DFT results

SCAN+rVV10 run on SrRuIrO6 (P312), neutral F interstitial, 27-atom supercell (remark: doubtful: the moment doesn't fit the electron count, so bands are partly filled on this k-mesh) finished: computed widest gap near the Fermi level = 0.282 eV, computed gap between filled and empty levels = 0.000 eV
HSEsol run on La2PoH4 (R-3m), neutral H vacancy (6-fold site), 49-atom supercell finished: computed widest gap near the Fermi level = 1.038 eV, computed gap between filled and empty levels = 0.725 eV, net spin moment of the cell = 1 μB, largest spin moment on one atom = 0.050 μB
HSE06 run on Rb3PoH (R-3m) finished: computed widest gap near the Fermi level = 2.816 eV, computed gap between filled and empty levels = 2.816 eV
r2SCAN+SOC run on GeGa2O4 (Ama2), substitutional F on the O site (site 1 of 3), 1-in-24 replacement finished: computed widest gap near the Fermi level = 3.503 eV, computed gap between filled and empty levels = 0.000 eV
HSE06 run on ε-InSe finished: computed widest gap near the Fermi level = 1.159 eV, computed gap between filled and empty levels = 1.159 eV [experiment: band gap 1.31 eV (4 K, near-band-edge photoluminescence peak)]
HLE17 run on alpha-V2O5, substitutional Se on the O site (1-fold site), 1-in-20 replacement (remark: doubtful) finished: computed widest gap near the Fermi level = 0.813 eV [experiment: undoped V2O5 (orthorhombic layered (Pmmn)): optical gap 2.38 eV (optical reflectance)]
DD-r2SCANH run on MgCdZn2Se4 (P3m1) finished: computed widest gap near the Fermi level = 2.626 eV, computed gap between filled and empty levels = 2.626 eV
HSE06 run on ordered In0.8Al0.2As (I-4), substitutional Ga on the In site, 1-in-16 replacement finished: computed widest gap near the Fermi level = 0.945 eV, computed gap between filled and empty levels = 0.945 eV
r2SCAN run on Cd3SSe2 (P63mc), neutral Cd vacancy (next to 3 S and 1 Se), 48-atom supercell finished: computed widest gap near the Fermi level = 1.223 eV, computed gap between filled and empty levels = 0.000 eV
r2SCAN run on TiSnPt2S8 (P3m1) finished: computed widest gap near the Fermi level = 0.247 eV, computed gap between filled and empty levels = 0.247 eV
SCAN run on Mg2CuAs2O8 (P-1), neutral F interstitial, 26-atom cell finished: computed widest gap near the Fermi level = 1.483 eV, computed gap between filled and empty levels = 0.889 eV
r2SCANh run on Cu3PS4 (Pmn21), substitutional Te on the S site (site 1 of 3), 1-in-16 replacement finished: computed widest gap near the Fermi level = 1.715 eV, computed gap between filled and empty levels = 1.715 eV
r2SCAN run on LiLa2FeO6 (R-3), Cr substituting for Li, 1 in 4 (remark: not the ground state) finished: computed widest gap near the Fermi level = 0.373 eV, computed gap between filled and empty levels = 0.000 eV
PBEsol run on La3AuS6 (P-1), substitutional Y on the La site (7-fold site), 1-in-9 replacement finished: computed widest gap near the Fermi level = 0.927 eV, computed gap between filled and empty levels = 0.927 eV
HSEsol run on wolframite-type InVO4 (P2/c) finished: computed widest gap near the Fermi level = 2.999 eV, computed gap between filled and empty levels = 2.999 eV
HSE06+D3(BJ) run on NbSe2Cl2 (P-1), substitutional W on the Nb site, 1-in-6 replacement finished: computed widest gap near the Fermi level = 0.753 eV, computed gap between filled and empty levels = 0.715 eV, net spin moment of the cell = 1 μB, largest spin moment on one atom = 0.238 μB
r2SCAN run on Ga2AlNP2 (Cm), neutral antisite Ga on the Al sublattice (next to 1 N), 36-atom supercell finished: computed widest gap near the Fermi level = 0.295 eV, computed gap between filled and empty levels = 0.295 eV
PBEsol run on Mg2GeO4 (Imma), substitutional Nb on the Ge site, 1-in-4 replacement (remark: doubtful: the cell isn't fully relaxed) finished: computed widest gap near the Fermi level = 2.647 eV, computed gap between filled and empty levels = 0.000 eV [experiment: Mg2GeO4 (spinel, Fd-3m): optical gap 5.1 eV (film, spectroscopic ellipsometry)]
HSE06 run on stannite Ag2ZnSnS4, substitutional Pd on the Ag site, 1-in-8 replacement finished: computed widest gap near the Fermi level = 0.374 eV, computed gap between filled and empty levels = 0.000 eV, net spin moment of the cell = 1 μB, largest spin moment on one atom = 0.496 μB
HSE06 run on ordered Mg2Sn0.5Si0.5O4 (P3m1), neutral O vacancy (site 3 of 4), 42-atom supercell finished: computed widest gap near the Fermi level = 3.124 eV, computed gap between filled and empty levels = 3.124 eV
PBEsol+SOC run on CdRh2O4 (Fd-3m) finished: computed widest gap near the Fermi level = 0.721 eV, computed gap between filled and empty levels = 0.721 eV
DD-RSH-CAM run on ordered AgCd0.5Zn1.5GaS4 (P1), substitutional Cu on the Zn site (site 3 of 3), 1-in-6 replacement (remark: doubtful) finished: computed widest gap near the Fermi level = 3.227 eV
HSE06 run on Sc2GeO5 (C2/c), neutral O vacancy (site 7 of 8), 48-atom supercell finished: computed widest gap near the Fermi level = 3.801 eV, computed gap between filled and empty levels = 2.295 eV
r2SCAN run on ilmenite-type LiNbO3, substitutional Pb on the Nb site, 1-in-8 replacement finished: computed widest gap near the Fermi level = 3.050 eV, computed gap between filled and empty levels = 0.000 eV [experiment: LiNbO3 (R3c): optical gap 3.9 eV (single crystal, 298 K, approximate, absorption edge near 320 nm, undoped, unreduced)]